DFT results

Q: What does HSE06 give for BaPt₃As(110) surface in No. 63 (10.9 Å film)?
A: The N(E) within ~0.2 eV of E_F is 0.274 states/eV per atom.

Q: What does r2SCAN give for a neutral silicon vacancy (V_Si) (site 1 of 5) in Ge₉Si₅ in No. 8 (42-atom cell, Si-rich)?
A: The formation energy is 3.09 eV.

Task: estimate the MACE-MPA-0+D3(BJ) (machine-learned potential) result for Cu₂ZrS₃ in No. 11.
Answer: lowest optical-branch frequency at the BZ center (negative for an imaginary mode) 64.31 cm-1

Task: estimate the r2SCAN result for B20 iron monosilicide(001) surface (8.8 Å film).
Answer: WF 4.41 eV

Task: estimate the LDA result for GaAlP₂(001) surface in No. 10 (6.5 Å film).
Answer: IP 5.66 eV

Q: What does HSE06 give for the (100) surface of AgGaO2 in Pna21 (13.6 Å film)?
A: The E_vac − E_CBM is 4.77 eV.

Q: What does HSE06 give for Sn substituting for Sb (site 1 of 3) in Al2AsSb in Cm (1 in 8)?
A: The energy of substitution is 0.70 eV.

Task: estimate the r2SCAN result for europium diselenide (EuSe₂) in No. 71.
Answer: N(E) within ~0.4 eV of E_F 1.231 states/eV per atom, spin polarization around the Fermi energy 83.44 % and largest single-site spin moment (m_max) 6.219 μ_B

Measurements on CaZrO3 (Pnma) find a volume of 12.87 Å³/atom (diffraction).
Task: estimate the rigid-ion Morse (force field) result for orthorhombic calcium zirconium oxide.
Answer: V/N 12.9 Å3/atom

Task: estimate the r2SCAN+SOC result for a lead substitutional on antimony (Pb_Sb) (4-fold site) in BaPd₂Sb₂ in No. 129 (1 in 12).
Answer: N(E) within ~0.4 eV of E_F 0.503 states/eV per atom

Q: What does r2SCAN give for a neutral gallium vacancy (V_Ga) in Mg₅Ga₄Al₄ in No. 2 (26-atom cell)?
A: The average nearest-neighbor outward relaxation at the defect site is -0.020 angstrom and the maximum atomic displacement in the host lattice is 0.129 angstrom.

Task: estimate the HSE06 result for a (10-11) film of Ta2W3Mo2 (about 11 Å thick (on the ordered crystal's own axes), with Al for the outermost Ta).
Answer: WF 4.40 eV

Task: estimate the OFR2 result for a neutral C interstitial in ZrCr6Ge6 in P6/mmm (39-atom cell).
Answer: N(E) within ~0.4 eV of E_F 0.795 states/eV per atom

Q: What does r2SCAN give for Cd₄ZnSeTe₄(100) surface in No. 119 (4.5 Å film)?
A: The E_vac − E_CBM is 3.43 eV.

Task: estimate the r2SCAN result for the (11-20) surface of GaAl3BAs5 in R3m (3.9 Å film).
Answer: calculated E_g^dir 2.043 eV

Q: What does HSE06+D3 give for a sheet of Hf4ZrSe10 in C2/m (2 layers)?
A: The calculated band gap E_g is 1.19 eV.

Q: What does r2SCAN give for Fe₂HfF₈(110) surface in No. 121 (10.4 Å film)?
A: The IP is 5.35 eV.

Q: What does HSE06 give for a neutral palladium-on-calcium antisite defect (Pd_Ca) in Ca₂Pd₄InSb₃ in No. 115 (30-atom cell)?
A: The N(E) within ~0.4 eV of E_F is 0.401 states/eV per atom.

Task: estimate the MACE-MPA-0 (machine-learned potential) result for Mg₅Cu₄Zn in No. 123.
Answer: elastic constant C44 52.78 GPa, ν_VRH 0.286, polycrystalline longitudinal elastic wave velocity v_l 4.678 km/s, polycrystalline transverse sound velocity 2.562 km/s and θ_D from the mean sound velocity 337.6 K

Task: estimate the r2SCAN result for SrAsP₂ in No. 8.
Answer: reflectance at 589 nm 34.93 %, real part of the complex refractive index at 589 nm 3.771, extinction coefficient k at 589 nm 0.647, real part of the complex refractive index at 193 nm 1.881 and extinction coefficient k at 193 nm 2.330

Task: estimate the HSE06 result for La₂Ni₂GeSi in No. 187 (remark: doubtful: it includes the strain energy of another functional's geometry).
Answer: E_f -0.74 eV per atom

Q: What does PBEsol give for a neutral B interstitial in Zr5NbC6 in C2/m (36-atom cell, from the pure elements)?
A: The formation energy is 2.14 eV.

Task: estimate the r2SCAN result for a scandium substitutional on niobium (Sc_Nb) in NbW₅Mo₂ in No. 139 (1 in 4).
Answer: a-axis length 6.358 angstrom, unit-cell parameter c 6.358 angstrom, mean dopant–neighbour distance over the 8 closest atoms 2.779 angstrom and volumetric strain based on volume per atom 0.101 %

Q: What does PBEsol give for Cs₃RbTeSSe₄ in No. 8?
A: The direction-averaged hole mass m_h (harmonic mean) is 1.680 m₀ and the energy relative to the composition-weighted average of Rb₄TeSSe₄ and Cs₄TeSSe₄ in their Cm forms is 6.099 meV per atom.